DFT results

compound & symmetry & functional & mean atomic volume [A^3/atom] & observed \\
\hline
ZnZrN₂ & Pna2₁ & r²SCAN & 14 & - \\
LiNi₂Cu₃ & P4mm & r2SCAN+rVV10 & 11 & - \\
Cs₃Ca₂F₇ & I4/mmm & r²SCAN & 20 & - \\
BaBi₃Fe₃TiO₁₂ & R3 & r²SCAN & 13 & - \\
Sc3Ni2Si3 & Cmcm & GGA-PBEsol & 15 & volume = 15.80 Å³/atom (diffraction) \\
Ti4GeC3 & P63/mmc & r²SCAN & 12 & - \\
Zn₂Ta₂VO₈ & C2/c & r2SCAN+rVV10 & 11 & - \\
Mg₄Te₃Se & P4̄m2 & r2SCAN+rVV10 & 31 & - \\
Pb5ZrTi4O15 & Cmm2 & HSE & 14 & - \\
CaPd₂Cu₃ & P6/mmm & r²SCAN & 16 & - \\
HfZr₇ & Immm & r²SCAN & 23 & - \\
Ti₈ON₃ & Cmmm & r²SCAN & 12 & - \\